Computed values

- AgPt intermetallic (P4/nmm, #129): PET-OMAD-S (machine-learned potential) atomic volume 15.7 Å³ per atom
- ordered CaS$_{0.5}$Se$_{0.5}$ (R3m, #160): HSE06 theoretical energy gap 3.14 eV
- ordered GaSbTe$_{2.5}$Se$_{0.5}$ (Cm, #8): r²SCAN+D4+SOC (remark: doubtful: it includes the strain energy of another functional's geometry) ΔE$_f$ -0.25 eV per atom
- hafnium platinum sulfide HfPtS$_4$ (P$\bar{3}$m1, #164), (0001) plane strained biaxially by +1%: r²SCAN+D3(BJ) (remark: without LO-TO splitting) ω$_{max}$(Γ) 338 1/cm
- lanthanum cobalt boride LaCo$_2$B$_2$ (I4/mmm, #139), -3% (001) biaxial strain, out-of-plane dimension fixed: MACE-MPA-0 (machine-learned potential) strain energy E$_s$ 30.42 meV atom⁻¹, mean in-plane normal stress in the tension-positive convention -13.68 GPa
- GeTa$_3$C$_3$Sn (Amm2, #38): HSE06 ΔE$_f$ 0.35 eV per atom
- BaLiIn$_3$ intermetallic (I$\bar{4}$m2, #119): r2SCAN ΔE$_f$ -0.51 eV per atom
- titanium vanadium silicide TiVSi$_2$ (P2/m, #10): TM atomic volume 13.4 Å³ per atom
- ordered CoNiAs$_{0.25}$P$_{0.75}$ (I4mm, #107), 10 GPa: HSE06 density of states within about 0.4 eV of the Fermi energy 0.184 states/eV per atom
- ordered Mg$_{0.5}$Cd$_{0.5}$Se (Pmn2$_1$, #31): SCAN+rVV10 atomic volume 25.0 Å³ per atom
- Mn2CoB2 (Cmmm): r²SCAN+rVV10 atomic volume 9.1 Å³ per atom
- InGa$_2$AsSb$_2$ (P3m1, #156), (0001) plane strained biaxially by -3.6%: MS2 density of states within about 0.2 eV of the Fermi energy 0.098 states/eV per atom
- C49 hafnium disilicide (Cmcm, #63), (010) plane strained biaxially by +1%: PBEsol (remark: without LO-TO splitting) ω$_{max}$(Γ) 430 1/cm
- WGe$_2$ (tungsten digermanide) (I4/mmm, #139): r2SCAN bulk modulus K 191 GPa
- silver lithium rhodium hydride Ag$_2$LiRhH$_6$ (P$\bar{3}$m1, #164): PBEsol C$_{33}$ 59.43 GPa, C$_{44}$ 3.82 GPa, highest Γ-point phonon frequency of the simulation cell 1794 1/cm, isotropic Poisson ratio (VRH) 0.404, longitudinal wave speed c$_L$ in a polycrystal 3.372 km s⁻¹, v$_t$ (polycrystal) 1.354 km s⁻¹
- Y2AsN (P4/mmm), at 5 GPa: vdW-DF3-opt2 (remark: without LO-TO splitting) ω$_{max}$(Γ) 309 1/cm
- ordered ZnS$_{0.8}$Te$_{0.2}$ (P3m1, #156), -1% [1$\bar{1}$00] uniaxial strain: HSE06 atomic volume 21.6 Å³ per atom
- ramsdellite TiO2 (Pnma), at 10 GPa: HSE06 (remark: without LO-TO splitting) ω$_{max}$(Γ) 938 1/cm; vs experiment: TiO2 (rutile, P42/mnm) at ambient pressure: highest zone-centre phonon = 826 cm⁻¹ (Raman)
- Ag$_2$CdSnSTe$_3$ (Cm, #8), -3% [010] uniaxial strain: PBEsol (remark: without LO-TO splitting) ω$_{max}$(Γ) 288 1/cm
- ordered Ta$_{0.2}$Nb$_{0.8}$ (R$\bar{3}$m, #166), cell parameters taken from TaMo$_4$: OFR2 density of states within about 0.2 eV of the Fermi energy 1.276 states/eV per atom
- Ti$_2$Ru$_2$CN (Imm2, #44): r2SCAN density of states within about 0.2 eV of the Fermi energy 0.572 states/eV per atom, intraband plasma frequency ω$_p$ (isotropic average) 3.747 eV, orientation-averaged ρλ product 11.72 10⁻¹⁶ Ω m²
- BeO (P42/mnm): RPA@r²SCAN ΔE relative to the ZB phase 15.02 meV atom⁻¹
- SiTe (silicon monotelluride) (Cmc2$_1$, #36), -3% (010) biaxial strain, out-of-plane dimension fixed: HSE06+D3(BJ) lowest zone-center optical phonon frequency (negative if imaginary) 67.37 1/cm
- SbRhF$_6$ (R$\bar{3}$, #148): HSE06 (remark: doubtful: it relaxed to a cell whose proportions differ from the given one's by over 8%) ΔE$_f$ -2.03 eV per atom
- ordered ZnS$_{0.25}$Se$_{0.25}$Te$_{0.5}$ (Cm, #8), -1.5% [010] uniaxial strain: HSE06 atomic volume 25.0 Å³ per atom
- PtCu5 (P2/m): SevenNet-l3i5 (machine-learned potential) highest Γ-point phonon frequency of the simulation cell 252.8 1/cm
- NbSe$_2$I$_2$ (C2/m, #12): rVV10 atomic volume 30.8 Å³ per atom
- LaBiTiAlO6 (R3): PBEsol+SOC total magnetic moment per atom 0.08 μ_B/atom
- ordered CdS$_{0.5}$Se$_{0.5}$ (P$\bar{4}$m2, #115), (110) plane strained biaxially by +4.5%: B3LYP theoretical E$_g$^dir 1.640 eV
- W3V2C5 (P-6m2): HSE06 lowest zone-center optical phonon frequency (negative if imaginary) 76.84 1/cm
- MnSi2 (Fm-3m): HSE06 total magnetic moment per atom 0.83 μ_B/atom
- CuScBiCrO6 (Cm): PBEsol+SOC density of states within about 0.4 eV of the Fermi energy 0.416 states/eV per atom, largest on-site spin moment 1.955 μ_B, largest absolute orbital contribution to an atom's magnetic moment 0.030 μ_B